DFT results

When As2Se3 (Pnma) (on the lattice of As2S3) is calculated with rev-vdW-DF2, the calculated VBM–CBM gap is 0.45 eV. As measured, unstrained As2Se3 (amorphous) has an optical gap of 1.73 eV (300 K, bulk glass).
When InAlP2 (P-4m2) (+1.5% biaxial strain in the (110) plane) is calculated with DFT (PBEsol), the calculated VBM–CBM gap is 1.32 eV. In the lab, Al0.5In0.5P (alloy, F-43m) shows a smallest direct gap of 2.69 eV (film, 5 K).
When monoclinic BaCuYSe3 (barium copper yttrium selenide) (P21/m) is calculated with hybrid DFT (HSE06), the calculated VBM–CBM gap is 1.46 eV.
When tetragonal MoPt2Ni intermetallic (P4/mmm) is calculated with AM05, the calculated VBM–CBM gap is 0.00 eV.